Simulation summary

At the LDA (VWN) level, a two-dimensional crystal of PtSSe (on the lattice of SnSSe) shows a calculated E<sub>gap</sub> of 1.24 eV. According to HSE06@PBE, zinc-blende aluminum phosphide has a calculated E<sub>gap</sub> of 2.30 eV. When it is measured, the band gap is 2.41 eV (adamantine, 300 K). According to PBEsol, t-hafnium oxide (+0.5% biaxial strain in the (001) plane) has a calculated E<sub>gap</sub> of 4.52 eV. Experimentally, unstrained HfO2 (monoclinic, P21/c) has a band gap of 5.54 eV (single crystal, optical measurement quoted from earlier work). At the PBEsol level, trigonal MgSn<sub>3</sub>Zn<sub>2</sub>O<sub>6</sub> (P3m1, No. 156) shows a calculated E<sub>gap</sub> of 0.64 eV.